InGa2Bi3 in P3m1, +2.25% biaxial strain in the (10-10) plane, other dimensions held; DFT (LDA); density of states within about 0.2 eV of the Fermi level 0.159 states/eV per atom
B2 MnNi in Pm3̄m; DFT (PBEsol); volume 11.9 Å³ per atom; vs expt.: volume 13.23 Å³/atom (diffraction)